Computed values

According to MACE-MPA-0 (machine-learned potential), Ag$_8$Al in I4/mmm has an average volume per atom of 18 Å³ per atom.
According to r2SCAN, Ca3Ag2 in P4/mbm has an average volume per atom of 29 Å³ per atom.
According to MACE-MPA-0+D3(BJ) (machine-learned potential), bismuth(III) phosphate (BiPO$_4$) in Cmcm has an average volume per atom of 13 Å³ per atom. Experimentally, BiPO4 (P21/m) has a volume of 13.44 Å³/atom (diffraction).
At the PBEsol level, Pt3Au2Cu4 in C2/m shows an average volume per atom of 14 Å³ per atom.
At the r2SCAN level, MnPt5P in P4/mmm shows an average volume per atom of 15 Å³ per atom.
At the PBEsol level, MoCuRu3Ni3 in Pmm2 shows an average volume per atom of 12 Å³ per atom.
At the r2SCAN level, MgHf4In5 in P4/mmm shows an average volume per atom of 22 Å³ per atom.
According to PET-OMAD-S (machine-learned potential), NaLi$_2$AgIn$_2$Ga$_2$S$_8$ in C2 has an average volume per atom of 22 Å³ per atom.